In the lab, SnO2 (P42/mnm) shows a shear modulus of 98 GPa (polycrystal, 293 K) and a Young's modulus of 262 GPa (single crystal, Voigt-Reuss-Hill average of ultrasonic elastic constants).
Task: estimate the r2SCAN+rVV10 result for SnO2 (stannic oxide) in I-43m.
Answer: G 5 GPa and Young's modulus (Y) 14 GPa

Task: estimate the r2SCAN+rVV10 result for ZnInNS in R3m.
Answer: G 40 GPa and Young's modulus (Y) 108 GPa

Task: estimate the r²SCAN result for V3BN in Cmcm.
Answer: G 154 GPa and Young's modulus (Y) 383 GPa

Q: What does r²SCAN give for LaMg11Zn in C2/m?
A: The G is 32 GPa and the Young's modulus (Y) is 77 GPa.

Task: estimate the r²SCAN result for Rb2WO2F4 in P-1.
Answer: G 15 GPa and Young's modulus (Y) 38 GPa

Task: estimate the r2SCAN+U result for Pb3Cu2O4 in Im-3m.
Answer: G 6.8 GPa and Young's modulus (Y) 19.1 GPa

Q: What does r²SCAN give for NbS (niobium(II) sulfide) in P-6m2?
A: The G is 106 GPa and the Young's modulus (Y) is 269 GPa.

Q: What does r²SCAN give for CsRb5BaSi8O20 in Pm?
A: The G is 22 GPa and the Young's modulus (Y) is 56 GPa.

Task: estimate the r²SCAN result for GdLu3O6 in Pm.
Answer: G 74 GPa and Young's modulus (Y) 194 GPa

Task: estimate the r²SCAN result for PbSi in F-43m.
Answer: G 29 GPa and Young's modulus (Y) 73 GPa

Task: estimate the r²SCAN result for Ta3W2B in Cmcm.
Answer: G 107 GPa and Young's modulus (Y) 282 GPa

Q: What does r²SCAN give for La4O4Se2S in Amm2?
A: The G is 36 GPa and the Young's modulus (Y) is 95 GPa.

Task: estimate the r²SCAN result for Li2Ti2NiPdIn2 in P-4m2.
Answer: G 63 GPa and Young's modulus (Y) 159 GPa

Task: estimate the r²SCAN result for Y2Sc4Si6O21 in P21/c.
Answer: G 75 GPa and Young's modulus (Y) 194 GPa

Q: What does r²SCAN give for Fe2CoNi in Fm-3m?
A: The G is 48 GPa and the Young's modulus (Y) is 134 GPa.

Q: What does r2SCAN+rVV10 give for Cu2HgSnTe3S in Cm?
A: The G is 21 GPa and the Young's modulus (Y) is 55 GPa.

Task: estimate the r²SCAN result for Ta8WRe3Au12 in P4mm.
Answer: G 73 GPa and Young's modulus (Y) 196 GPa

Task: estimate the r2SCAN+rVV10 result for ScOI (scandium oxyiodide) in I4/m.
Answer: G 17 GPa and Young's modulus (Y) 46 GPa

Q: What does r²SCAN give for Sr21La6O26 in Immm?
A: The G is 57 GPa and the Young's modulus (Y) is 142 GPa.

Q: What does r2SCAN+U give for RaCu2O4 in Fmmm?
A: The G is 27 GPa and the Young's modulus (Y) is 70 GPa.

Q: What does r²SCAN give for Hf4TiSn3O16 in P1?
A: The G is 82 GPa and the Young's modulus (Y) is 214 GPa.

Task: estimate the r²SCAN result for Hf2BeB3 in Pmm2.
Answer: G 217 GPa and Young's modulus (Y) 491 GPa

Q: What does r²SCAN give for AlSi2As in P3m1?
A: The G is 51 GPa and the Young's modulus (Y) is 127 GPa.

Q: What does r²SCAN give for NaPd3Hg4Tl in P6/mmm?
A: The G is 19 GPa and the Young's modulus (Y) is 51 GPa.

Q: What does LDA give for La2SnH in P4/nmm?
A: The G is 27 GPa and the Young's modulus (Y) is 70 GPa.

Task: estimate the GGA-PBEsol result for KMgPO4 in P63.
Answer: G 20 GPa and Young's modulus (Y) 51 GPa

Q: What does r²SCAN give for Ni4Si in I4/m?
A: The G is 70 GPa and the Young's modulus (Y) is 191 GPa.

Q: What does r²SCAN give for Ba2ZrWO6 in Fm-3m?
A: The G is 88 GPa and the Young's modulus (Y) is 227 GPa.

Task: estimate the r²SCAN result for Ba2Pd in R-3m.
Answer: G 6 GPa and Young's modulus (Y) 16 GPa

Task: estimate the r2SCAN+rVV10 result for IrSbAs in P21/c.
Answer: G 99 GPa and Young's modulus (Y) 245 GPa

Task: estimate the r²SCAN result for Ta3Mo3N4 in Cm.
Answer: G 188 GPa and Young's modulus (Y) 474 GPa

Q: What does r²SCAN give for CsBa5Ta3Nb3O18 in Pmm2?
A: The G is 105 GPa and the Young's modulus (Y) is 265 GPa.